{"formula": "ordered Sn0.75Si0.25O2", "sg": "R-3", "case": "+2.4% (0001) biaxial strain, out-of-plane dimension fixed", "xc": "DFT (PBEsol)", "mean nearest-neighbor separation [Å]": 1.942, "minimum distance from Sn to its nearest neighbors [Å]": 2.052, "distance from Sn to its farthest first-shell neighbor [Å]": 2.207}
{"formula": "HfO2", "sg": "Pca2_1", "xc": "MACE-MPA-0 (machine-learned potential)", "formation energy from the elements [eV/atom]": -3.71, "measured": "HfO2 (monoclinic, P21/c): formation enthalpy -1144.7 kJ/mol (298 K)"}
{"formula": "TaMo2ReS8", "sg": "Pmm2", "case": "(010)-plane biaxial strain: -0.5%", "xc": "r2SCAN+D3(BJ)", "distance from S to its farthest first-shell neighbor [Å]": 2.442, "ε⊥ (normal to the (010) plane) [%]": 0.206}
{"formula": "GeSi3", "sg": "P-4m2", "case": "-4.5% biaxial strain in the (001) plane", "xc": "DFT (PBE)", "strain-induced change in total energy [meV per atom]": 45.82, "mean in-plane stress (negative in compression) [GPa]": -8.121}
{"formula": "wurtzite BP", "xc": "r2SCAN meta-GGA", "formation energy from the elements [eV/atom]": -0.47, "measured": "BP (phase not stated): formation enthalpy -27.6 kcal/mol, or -0.598 eV/atom (298 K, crystalline, fluorine bomb calorimetry)"}
{"formula": "Cd7S3Se2Te2", "sg": "Imm2", "case": "(010)-plane biaxial strain: -0.5%", "xc": "DFT (PBE)", "cell length a [Å]": 4.365, "unit-cell edge length b [Å]": 30.94, "unit-cell parameter c [Å]": 6.143, "ρ [g/cc]": 5.189, "mean nearest-neighbor separation [Å]": 2.637, "minimum distance from S to its nearest neighbors [Å]": 2.570}
{"formula": "WOSe", "sg": "P-6m2", "case": "uniaxial strain ε = -3% along [0001]", "xc": "HSE06 hybrid DFT", "remark": "doubtful: the step to a band edge, which was taken from another method's bands, may not hold here", "calculated energy band gap [eV]": 0.00}
{"formula": "Sn2Si4CGe5", "sg": "Cm", "xc": "DFT (PBEsol)", "remark": "doubtful: it includes the strain energy of another functional's geometry", "formation energy from the elements [eV/atom]": 0.25}
{"formula": "NaNbO3", "sg": "R3m", "xc": "MACE-MPA-0 (machine-learned potential)", "formation energy from the elements [eV/atom]": -2.57, "measured": "NaNbO3 (rhombic, Pbcm): formation enthalpy -2.747 eV/atom (298 K)"}
{"formula": "La2RuMnO6", "sg": "Fm-3m", "xc": "AM05", "near-Fermi-level density of states (DOS, window half-width ≈ 0.2 eV) [states/eV per atom]": 0.296, "spin polarisation of the electronic states near the Fermi level [%]": -17.77, "maximum spin magnetic moment on a single atom [μB]": 2.553}
{"formula": "HfCoNiSi2", "sg": "I-4m2", "case": "+0.5% uniaxial strain along [110]", "xc": "DFT (PBEsol)", "magnetic moment per atom [μ_B/atom]": 0.10}
{"formula": "Sc2InGaO6", "sg": "P-3m1", "xc": "r2SCAN meta-GGA", "remark": "doubtful: it includes the strain energy of another functional's geometry", "formation energy from the elements [eV/atom]": -2.73}
{"formula": "Cd2ZnSe3", "sg": "I-4m2", "case": "+3% (001) biaxial strain, out-of-plane dimension fixed", "xc": "DFT (PBE)", "calculated energy band gap [eV]": 0.48, "measured": "unstrained Cd2ZnSe3 (alloy, P63mc): band gap 1.99 eV (295 K, photoluminescence)"}
{"formula": "Ta2In3", "sg": "P4/m", "xc": "DFT (PBEsol)", "atomic volume [Å³ per atom]": 19.5}
{"formula": "Mg3HgS2Se2", "sg": "Cm", "xc": "r2SCAN meta-GGA", "calculated minimum direct band gap [eV]": 1.774}
{"formula": "Sc2Ge2Se5", "sg": "P-3m1", "xc": "GW (G0W0 from PBEsol)", "calculated energy band gap [eV]": 1.07}
{"formula": "Ti3Pb", "sg": "P6_3/mmc", "xc": "DFT (PBEsol)", "near-Fermi-level density of states (DOS, window half-width ≈ 0.2 eV) [states/eV per atom]": 1.115}
{"formula": "HfSn3O8", "sg": "Immm", "xc": "SevenNet-l3i5+D3(BJ) (machine-learned potential)", "formation energy from the elements [eV/atom]": -2.21}
{"formula": "ilmenite-type LiNbO3", "sg": "R-3", "xc": "DFT-LDA", "lowest zone-center optical phonon frequency (negative if imaginary) [cm^-1]": 172.3}
{"formula": "theta-Al2O3", "case": "(001)-plane biaxial strain: +1%", "xc": "PET-MAD-S 1.6 (machine-learned potential)", "strain-induced change in total energy [meV per atom]": 2.361, "mean in-plane stress (negative in compression) [GPa]": 4.011}
{"formula": "ordered NbS0.5Se1.5", "sg": "P-6m2", "case": "(0001)-plane biaxial strain: +1%", "xc": "PBE+D3(BJ)", "cell length a [Å]": 3.432, "unit-cell parameter c [Å]": 24.66, "ρ [g/cc]": 6.005, "mean nearest-neighbor separation [Å]": 2.559, "minimum distance from Se to its nearest neighbors [Å]": 2.596, "distance from Se to its farthest first-shell neighbor [Å]": 2.615}
{"formula": "Na2PbSn", "sg": "P6_3/mmc", "xc": "PET-OMat-S (machine-learned potential)", "remark": "without LO-TO splitting", "highest Γ-point phonon frequency [cm^-1]": 163}
{"formula": "HfPtSe4", "sg": "P2/m", "xc": "DFT (PBEsol)", "remark": "doubtful: it includes the strain energy of another functional's geometry", "formation energy from the elements [eV/atom]": -0.78}
{"formula": "K3SbTe4", "sg": "I-43m", "xc": "DFT (PBEsol)", "lowest zone-center optical phonon frequency (negative if imaginary) [cm^-1]": 28.91}
{"formula": "PbSrHf2O6", "sg": "Pmm2", "xc": "DFT (PBE)", "remark": "doubtful", "directionally averaged hole effective mass (harmonic mean) [mₑ]": 1.721}
{"formula": "AgCu3O8", "sg": "Amm2", "xc": "DFT (PBE)", "cell length a [Å]": 9.627, "unit-cell edge length b [Å]": 2.871, "unit-cell parameter c [Å]": 10.29, "ρ [g/cc]": 4.982, "mean nearest-neighbor separation [Å]": 1.904}
{"formula": "CoNiSi4", "sg": "P4/mmm", "case": "+1.5% [001] uniaxial strain, lateral dimensions fixed", "xc": "DFT (PBE)", "calculated energy band gap [eV]": 0.00}
{"formula": "Lu2YSc3O9", "sg": "P3m1", "case": "-1.5% biaxial strain in the (0001) plane", "xc": "AM05", "directionally averaged hole effective mass (harmonic mean) [mₑ]": 0.906}
{"formula": "TiMoSi4", "sg": "Amm2", "case": "(100)-plane biaxial strain: +1.2%", "xc": "DFT (PBEsol)", "cell length a [Å]": 3.524, "unit-cell edge length b [Å]": 3.501, "unit-cell parameter c [Å]": 13.65, "ρ [g/cc]": 5.054, "mean nearest-neighbor separation [Å]": 2.488, "minimum distance from Mo to its nearest neighbors [Å]": 2.589}
{"formula": "YInO3", "sg": "R32", "xc": "DFT-LDA", "formation energy from the elements [eV/atom]": -3.00}
{"formula": "ordered Ta0.25Nb0.75Se2", "sg": "P2/m", "case": "(100)-plane biaxial strain: +1%", "xc": "r2SCAN meta-GGA", "atomic volume [Å³ per atom]": 22.7}
{"formula": "CrMoN2", "sg": "P-3m1", "case": "+3% biaxial strain in the (0001) plane, other dimensions held", "xc": "PET-MAD-S 1.6 (machine-learned potential)", "strain-induced change in total energy [meV per atom]": 28.13, "mean in-plane stress (negative in compression) [GPa]": 15.60}